Calculated properties

| compound | space group | system | method | remark | result | experimental value |
|---|---|---|---|---|---|---|
| alpha-iron | - | - | revTPSS | - | electronic DOS in a window of about ±0.2 eV centered on the Fermi energy 0.909 states/eV per atom; average v_F 4.164 10⁵ m/s; spin polarisation in the vicinity of the Fermi level 47.23 %; maximum site-projected spin moment 2.166 μB | ordered moment = 2.2 μB (for Fe, neutron scattering) |
| ordered Hf₀.₅Zr₀.₅S₂ | C2/m, No. 12 | biaxially strained by +1% in the (100) plane | PET-OMat-S+D3(BJ) (machine-learned potential) | - | energy relative to the unstrained structure 2.082 meV atom⁻¹; average in-plane stress (σ_xx + σ_yy)/2 (tensile > 0) 1.554 GPa | - |
| Ba₂O₆SnTi | P4/mmm, No. 123 | biaxially strained by -1.5% in the (110) plane | rigid-ion Morse (force field) | - | energy relative to the unstrained structure 6.391 meV atom⁻¹; average in-plane stress (σ_xx + σ_yy)/2 (tensile > 0) -5.194 GPa | - |
| F₄NaSc | R-3m, No. 166 | +1.6% uniaxial deformation along [0001] | WC | - | computed energy gap 6.10 eV | - |
| CGa₂Ge | P6₃/mmc, No. 194 | - | PET-OMat-S (machine-learned potential) | - | enthalpy of formation 0.54 eV/atom | - |
| Al4TeSe2S | R3m | - | PBE+D3(BJ) | - | volume 25.1 Å³/atom | - |
| AgAu₃Pd₂ | C2/m, No. 12 | biaxially strained by +1% in the (001) plane, cell otherwise fixed | r2SCAN meta-GGA | - | electronic DOS in a window of about ±0.2 eV centered on the Fermi energy 0.320 states/eV per atom; average in-plane stress (σ_xx + σ_yy)/2 (tensile > 0) 3.073 GPa | - |
| In₂N₅Sc₂Y | R3m, No. 160 | biaxially strained by +1% in the (0001) plane | PET-MAD-S 1.6 (machine-learned potential) | - | energy relative to the unstrained structure 3.146 meV atom⁻¹; average in-plane stress (σ_xx + σ_yy)/2 (tensile > 0) 3.992 GPa | - |
| BaO₉Pb₂Sn₃ | P4/mmm, No. 123 | - | HSE06@PBE | - | computed smallest direct gap 2.675 eV | - |
| CdHgSTe | P3m1, No. 156 | - | PET-OMat-S (machine-learned potential) | - | VRH shear modulus G 8.10 GPa; Young's modulus E in the Hill approximation 22.73 GPa; C11 52.77 GPa; C12 33.67 GPa; C13 27.39 GPa; C33 71.27 GPa | - |
| GaN (gallium(III) nitride) | - | 2D slab | r2SCAN meta-GGA | - | enthalpy of formation -0.20 eV/atom | - |
| alpha-quartz-type ferric phosphate | - | biaxially strained by -0.5% in the (11-20) plane | DFT (PBEsol) | not the ground state | maximum site-projected spin moment 3.960 μB; energy relative to the unstrained structure 0.272 meV atom⁻¹; average in-plane stress (σ_xx + σ_yy)/2 (tensile > 0) -0.248 GPa | FePO4 (Pnma): ordered moment = 4.15 μB (for Fe, at 2 K, by neutron diffraction, on a powder) |
| tetrataenite (FeNi) | - | +1.5% strain along [001], no Poisson relaxation | DFT (PBE) | - | magnetization M 1.64 μB/atom | unstrained Fe0.5Ni0.5 (alloy, Fm-3m): saturation moment per atom = 1.56 μB (single crystal, 300 K, disordered, volume magnetization) |
| ordered Sn₀.₅Ge₀.₅Te | P4/mmm, No. 123 | - | DFT (PBE) | - | volume 30.5 Å³/atom | - |
| Ti2GaAl | Pmm2 | -1.5% uniaxial strain along [100] | DFT-LDA | - | computed energy gap 0.00 eV | - |
| AsGa₆P₅ | P-4m2, No. 115 | -0.5% uniaxial deformation along [100] | revPBE | doubtful | effective mass of electrons 0.39 m_0 | - |
| AsClV | Amm2, No. 38 | biaxially strained by -4.5% in the (100) plane | rVV10 | - | magnetization M 0.01 μB/atom | - |
| GaSe (gallium(II) selenide) | - | 2D slab, both in-plane lattice constants changed by +1.5% | DFT (PBEsol) | - | valence band maximum below the vacuum level 5.78 eV | - |
| Li₂Na₂OTe | R-3m, No. 166 | - | DFT (PBEsol) | - | enthalpy of formation -0.91 eV/atom | - |
| ordered CeTe₀.₅S₀.₅ | P4/mmm, No. 123 | biaxially strained by +1% in the (100) plane | PET-OMat-S (machine-learned potential) | - | volume 28.8 Å³/atom | - |
| NaSn₂ | Fd-3m, No. 227 | - | PBE+D3(BJ) | - | volume 28.7 Å³/atom | NaSn2 (C2/m): volume = 28.91 Å³/atom (150 K, diffraction) |
| LaMnRuSi₂ | I-4m2, No. 119 | +1.5% uniaxial deformation along [100] | DFT-LDA | - | computed energy gap 0.00 eV | - |
| CdMn₃Zn₂ | Cmmm, No. 65 | - | DFT (PBEsol) | - | electronic DOS in a window of about ±0.2 eV centered on the Fermi energy 0.842 states/eV per atom; spin polarisation in the vicinity of the Fermi level -51.48 %; maximum site-projected spin moment 2.993 μB | - |
| Cu3Au-type MnPt₃ | - | - | MS2 | - | magnetization M 1.10 μB/atom | saturation moment per atom = 1.03 μB (Cu3Au type, 77 K) |